CsSH (I4/m), (110) surface by r2SCAN+rVV10 => surface energy 0.24 J/m2
normal spinel Al2MgO4 by the study of doping limits (r2SCAN, against HSE06's band edges) => p-type doping limit above the valence-band top 2.44 eV, n-type doping limit below the conduction-band bottom 1.14 eV
La3PtSn3 (Pmmn) by DFT (r2SCAN) => net magnetic moment 0.00 μB/atom
spinel In2HgS4 by hybrid DFT (HSE06) => computed least direct gap 1.70 eV; vs measured: smallest direct gap = 1.75 eV (optical reflection)
monoclinic K2GeTe4 (P21/c) by hybrid DFT (HSE06) => computed band gap 1.79 eV
orthorhombic Fe2ZrSi2 (Pbcm) by DFT (r2SCAN) => density 6.39 g/cm³, energy above competing phases 18 meV/atom, cohesive energy 5.42 eV/atom, states at Fermi level 0.44 per eV per atom
DyFe2SiC (Cmcm), (001) surface by DFT (r2SCAN) => surface energy 2.44 J/m2
tetragonal BeGeAs2 (I-42d), carriers: holes by PBEsol, with HSE06's band energies => hole mobility from full matrix elements, along the best axis 810 cm²/(V s), hole mobility in the basal plane, where the crystal is tetragonal, trigonal or hexagonal 810 cm²/(V s), hole mobility along c, where the crystal is tetragonal, trigonal or hexagonal 660 cm²/(V s), weighted hole mobility, the mobility times the density-of-states mass to the power 3/2 200 cm²/(V s), momentum relaxation time of holes 150 fs, size of the Seebeck coefficient with 10¹⁸ holes per cm³, by that model 360 μV/K
orthorhombic CuY2S (Cmcm) by DFT (r2SCAN) => formation energy -1.28 eV/atom
KMnPO4·H2O (Pmn21), (120) surface by r2SCAN+U => surface energy 0.47 J/m2
FeNi2 (I41/amd), neutral Ni vacancy by DFT (r2SCAN) => change of the net moment by a vacancy -0.40 μB
SnGeSi2 (I-42d) by derived from HSE06, and from the study of doping limits (r2SCAN, against HSE06's band edges) => span between the two doping limits 2.73 eV
tetragonal YCa8 (I4/mmm) by DFT (r2SCAN) => volume 41.8 Å³/atom
cubic CdHo2S4 (Fd-3m) by DFT (r2SCAN) => energy of the cheapest swap of two unlike atoms 1.23 eV
tetragonal Pt8Co (I4/mmm), neutral V_Co, Co-rich by DFT (r2SCAN) => formation energy 1.26 eV
(11-20) trigonal AlW2 surface (P-3m1) by DFT (r2SCAN) (remark: on (11−20), next to W, at a higher saddle than the lowest, with the bond at 1.85 Å) => transition-state energy for splitting N2 in r2SCAN -0.646 eV
(001) orthorhombic NiTaP2 surface (Pnma), no spin by DFT (r2SCAN) => work function 5.26 eV
MgHfN2 (R-3m) by r2SCAN, of the electrons alone, at long wavelengths => refractive index 2.679, birefringence 0.383
rhombohedral Nb2HfUC4 (R3m) by DFT (r2SCAN) => bulk modulus 234 GPa
trigonal In3Ni2 (P-3m1) by r2SCAN+rVV10 => volume 17.4 Å³/atom; vs measured: volume = 17.65 Å³/atom (diffraction)
(102) tetragonal Ir2LaGe2 surface (P4/nmm) by r2SCAN+rVV10 => surface energy 1.73 J/m2
monoclinic GaCs6Sb3 (P21/m) by hybrid DFT (HSE06) => computed least direct gap 1.16 eV, computed band gap with spin-orbit coupling 1.00 eV, density 4.46 g/cm³, energy above competing phases -39 meV/atom
tetragonal In2YBa (P4/mmm) by r2SCAN+rVV10 => volume 31.4 Å³/atom
orthorhombic VBaKO4 (Pnma) by DFT (r2SCAN) => density 4.07 g/cm³, energy above competing phases -33 meV/atom, cohesive energy 5.57 eV/atom